First-principles data

[r²SCAN0] orthorhombic SnSrO3 in Pnma, orthorhombic: V/N = 13.0 Å^3/atom [expt.: volume = 13.13 Å³/atom (diffraction)]
[r²SCAN] V4TaHf in P4/mmm, tetragonal: V/N = 16.2 Å^3/atom
[vdW-DF-cx] PtNb2Te6 in C2/m, monoclinic: V/N = 25.6 Å^3/atom
[DFT-LDA] gamma-Nb4N3 in I4/mmm, tetragonal: V/N = 11.5 Å^3/atom
[r²SCAN] Ni3O4 in Cmmm: V/N = 9.8 Å^3/atom
[GGA-PBEsol] Ta4GaC2 in Cmcm: V/N = 13.5 Å^3/atom
[HSE] ScCa15Sr8Sb16 in Cm, monoclinic: V/N = 36.3 Å^3/atom
[r²SCAN+rVV10] Re4Hf9O3 in P63/mmc, hexagonal: V/N = 16.2 Å^3/atom
[r²SCAN] AlZrAu2 in Fm-3m, cubic: V/N = 18.1 Å^3/atom
[r²SCAN] NiScSi3 in Cmmm, orthorhombic: V/N = 15.1 Å^3/atom
[r²SCAN] Al3RuZr2 in P63/mmc, hexagonal, non-spin-polarized: V/N = 17.1 Å^3/atom
[r²SCAN] Pd5Mn3 in Cmmm, orthorhombic: V/N = 14.9 Å^3/atom